1. B33 ZrNi (space group Cmcm, No. 63): PW91 volume 16.7 Å³/atom [lab value: volume 16.65 Å³/atom (diffraction)]
2. rhombohedral InGaPAs (space group R3m, No. 160), neutral Ga interstitial, biaxially strained by +1.5% in the (0001) plane (ordered-cell indices), supercell of 28 atoms, chemical potentials of the pure elements: MS2 (remark: doubtful: it includes the strain energy of another functional's geometry) formation energy 2.75 eV
3. SiGe (space group P-3m1), (11-20) surface, 4.0 Å film, hydrogen-capped: PET-OMAD-S (machine-learned potential) surface energy relative to the bulk and H2 molecules 0.218 J/m²
4. trigonal CdSiCTe (space group P3m1, No. 156), Al substitutional on Si, site fraction 1/9: PBE+D3(BJ) (remark: doubtful: it includes the strain energy of another functional's geometry) substitution energy -0.71 eV